Simulation summary

Q: What does r2SCAN meta-GGA give for Hf4CN (Imma)?
A: The surface energy γ of the lowest-energy face in its most stable termination is 1.85 J/m² and the work function Φ for the most stable facet and termination is 3.67 eV.

Q: What does r2SCAN meta-GGA give for the (11-20) face of TiRhZn (P-3m1)?
A: The work function Φ is 4.26 eV.

Task: estimate the r2SCAN meta-GGA result for Ni$_{8}$Sn (I4/mmm).
Answer: enthalpy of formation -0.01 eV atom⁻¹

Q: What does r2SCAN meta-GGA give for Ti$_{4}$FeNi (F-43m)?
A: The mean atomic volume is 15.0 Å3/atom.

Q: What does r2SCAN+rVV10 give for La$_{3}$Ga$_{4}$Ge$_{4}$ (Immm)?
A: The theoretical density is 6.67 g/cc, the energy above the convex hull of competing phases is 106 meV/atom, the cohesive energy (E$_{coh}$) is 4.35 eV atom⁻¹ and the total DOS at the Fermi energy is 0.42 per eV per atom.

Task: estimate the r2SCAN meta-GGA result for Ti$_{3}$Zn (P6$_{3}$/mmc) (no spin).
Answer: mean atomic volume 16.1 Å3/atom

Q: What does r2SCAN meta-GGA give for Sr$_{23}$PbHf$_{4}$O$_{32}$ (Cmmm)?
A: The bulk modulus K is 94 GPa.

Task: estimate the the study of doping limits (r2SCAN, against HSE06's band edges) result for In$_{2}$GeS (I-42d).
Answer: n-type Fermi-level pinning position below the conduction band edge -0.70 eV, VBM-referenced Fermi energy at the hole-doping limit 0.42 eV and lesser of the p-type doping limit above E$_{V}$ and the n-type doping limit below E$_{C}$ -0.70 eV

Task: estimate the HSE06 hybrid DFT result for tellurantimony (antimony telluride).
Answer: theoretical E$_{g}$ (direct) 0.43 eV

Q: What does r2SCAN meta-GGA give for Nb$_{4}$GaC$_{2}$ (Cmcm)?
A: The bulk modulus K is 224 GPa.

Task: estimate the HSE06 hybrid DFT result for cubic SrTiO3 (Pm-3m).
Answer: theoretical E$_{g}$ (direct) 3.73 eV
When SrTiO3 (Pm-3m) is measured, the smallest direct gap is 3.75 eV (perovskite, ellipsometry).

Q: What does r2SCAN meta-GGA give for strontium aluminate (SrAl$_{2}$O$_{4}$) (C2)?
A: The enthalpy of formation is -3.32 eV atom⁻¹.
Experimentally, SrAl2O4 (SOL-A) has a formation enthalpy of -559.4 kcal/mol (298 K).

Q: What does r2SCAN meta-GGA give for antiperovskite Sr$_{3}$GeO (Pnma)?
A: The mean atomic volume is 25.8 Å3/atom.
As measured, Sr3GeO (Pnma) has a volume of 25.73 Å³/atom (diffraction).

Q: What does r2SCAN+rVV10 give for Dy$_{3}$Se$_{2}$ (R-3m) (remark: 4f moments left out)?
A: The net magnetic moment μ is 0.20 Bohr magnetons per atom.

Q: What does r2SCAN meta-GGA give for Cr₄₇MnC₄₈ (P6̄2m, no. 189)?
A: The mean atomic volume is 8.2 Å3/atom.

Task: estimate the HSE06 hybrid DFT result for ordered NiSn$_{0.9375}$Ge$_{0.0625}$O$_{3}$ (R3).
Answer: enthalpy of formation -1.56 eV atom⁻¹

Q: What does the study of a defect in DD-RSH-CAM (with r2SCAN's lattice and size correction) give for Br$_{i}$ in BaIn$_{2}$O$_{4}$ (P2$_{1}$/c)?
A: The DD-RSH-CAM donor transition level below the conduction band minimum is 2.27 eV, the DD-RSH-CAM acceptor ionisation energy of the defect, measured from the valence band edge is 2.46 eV and the deepest defect level from the nearest band edge (DD-RSH-CAM) is 1.64 eV.

Q: What does r2SCANh give for Y$_{27}$SnN$_{26}$ (Fm-3m) (remark: the magnetic order is undecided)?
A: The net magnetic moment μ is 0.02 Bohr magnetons per atom.

Task: estimate the r2SCAN+rVV10 result for Li3La3In8 (Immm).
Answer: mean atomic volume 25.0 Å3/atom

Q: What does r2SCAN meta-GGA give for Pd$_{9}$Si$_{2}$ (Pnma)?
A: The net magnetic moment μ is 0.00 Bohr magnetons per atom.

Task: estimate the RPA on RPBE's orbitals, for r2SCAN's lowest face result for Ruddlesden-Popper Ba$_{2}$ZrO$_{4}$ (I4/mmm).
Answer: RPA surface energy 0.67 J/m²

Task: estimate the r2SCAN+rVV10, against HSE06's band edges result for interstitial Ni in AgCuIn2Te2Se2 (C2).
Answer: donor ionization energy 0.20 eV and depth of the deepest CTL from the closest band edge 0.20 eV

Q: What does RPBE give for the (110) surface of BeGeSb2 (I-42d)?
A: The RPBE E$_{ads}$(H$_{2}$O, molecular) is -0.69 eV.

Task: estimate the r2SCAN+rVV10 result for the (011) face of BaAl$_{2}$Te$_{2}$Se$_{2}$ (Cccm).
Answer: E$_{surf}$ 0.30 J/m²

Task: estimate the r2SCAN meta-GGA result for HfGe (Cmcm).
Answer: net magnetic moment μ 0.00 Bohr magnetons per atom

Task: estimate the QSGW with the vertex result for Ba$_{2}$Sc$_{2}$O$_{5}$ (Pbam).
Answer: quasiparticle band gap from QSGW including vertex corrections 5.80 eV and lowest direct QP bandgap (QSGW incl. vertex correction) 5.93 eV

Q: What does DFT (PBEsol) give for LaPtGe (I4$_{1}$md)?
A: The net magnetic moment μ is 0.00 Bohr magnetons per atom.

Q: What does r2SCAN meta-GGA give for the (10-10) face of Ba$_{3}$SnN (P6$_{3}$/mmc)?
A: The work function Φ is 2.66 eV.

Task: estimate the HSEsol result for In15AlTe8Se16 (Cm).
Answer: enthalpy of formation -0.58 eV atom⁻¹

Q: What does r2SCAN meta-GGA give for NiPdGe$_{2}$ (Pmc2$_{1}$)?
A: The theoretical density is 8.76 g/cc, the energy above the convex hull of competing phases is 12 meV/atom, the cohesive energy (E$_{coh}$) is 4.46 eV atom⁻¹ and the total DOS at the Fermi energy is 0.27 per eV per atom.

Q: What does r2SCAN meta-GGA give for the (110) face of Ti$_{2}$NbPd (P4/mmm)?
A: The E$_{surf}$ is 2.11 J/m².

Q: What does r2SCAN meta-GGA give for the (011) face of CaGd$_{4}$O$_{7}$ (P-1)?
A: The E$_{surf}$ is 1.05 J/m².